With r²SCAN, we obtain for CoSn (space group P21/c) a volume of 15 Å3/atom. Experimentally, NbS (P63/mmc) has a volume of 15.42 Å³/atom (diffraction). With LDA, we obtain for NiAs-type NbS (space group P63/mmc) a volume of 15 Å3/atom.